First-principles data

compound; space group; system; method; volume per atom [Å³/atom]; experiment
monoclinic Ti10CdIn; C2/m; -1% [100] uniaxial strain; DFT-LDA; 16.6; -
monoclinic Cd6S5Se; C2/m; -; r2SCAN meta-GGA; 20.7; -
tetragonal Ta2Pd; P4/nmm; -; r2SCAN meta-GGA; 16.9; -
rhombohedral Sc2HfN2; R-3m; -; DFT-LDA; 13.5; -
orthorhombic Ca2PdCuN2; Pmmm; -; PET-OMat-S (machine-learned potential); 16.2; -
Ba3SrTa2O9; P-3m1; -; PET-OMat-S (machine-learned potential); 16.0; Ba3SrTa2O9 (P63/mmc): volume 16.34 Å³/atom (diffraction)
tetragonal Ta2VC2Si; I4mm; -; MACE-MPA-0 (machine-learned potential); 13.0; -
orthorhombic Nb2PdSi2; Immm; -; PET-OMat-S (machine-learned potential); 15.5; -